{"compound": "rock-salt LaN", "space_group": "Fm-3m", "method": "DFT (r2SCAN)", "formation enthalpy [eV per atom]": -1.52, "measured": "formation enthalpy -316.9 kJ/mol, or -1.642 eV/atom (powder, 298 K, oxide melt solution calorimetry)"}
{"compound": "W9S16", "space_group": "Cmcm, orthorhombic", "method": "r²SCAN+rVV10", "ρ_calc [g cm⁻³]": 7.62, "E_hull (compound itself excluded from the hull) [meV per atom]": 132, "cohesive energy [eV per atom]": 5.74}
{"compound": "HfBeMgS4", "space_group": "Pnma, orthorhombic", "method": "hybrid DFT (HSE06)", "theoretical bandgap [eV]": 2.50}
{"compound": "ZnK2SiSe4", "space_group": "I-42m, tetragonal", "system": "(110) facet", "method": "DFT (r2SCAN)", "remark": "may be polar", "γ_surf [J m⁻²]": 0.98}
{"compound": "PtNi2Ti", "space_group": "Cmcm, orthorhombic", "method": "DFT (r2SCAN)", "formation enthalpy [eV per atom]": -0.68}
{"compound": "SiS2", "space_group": "I-42d", "method": "hybrid DFT (HSE06)", "average volume per atom [Å³ per atom]": 44.7, "measured": "SiS2 (Ibam): volume 24.96 Å³/atom (diffraction)"}
{"compound": "CdSc4HfAs6O24", "space_group": "Cm, monoclinic", "method": "DFT (r2SCAN)", "bulk modulus K [GPa]": 155}
{"compound": "IrNiGe2", "space_group": "Pmn21, orthorhombic", "method": "DFT (r2SCAN)", "total magnetic moment per atom [Bohr magnetons per atom]": 0.00}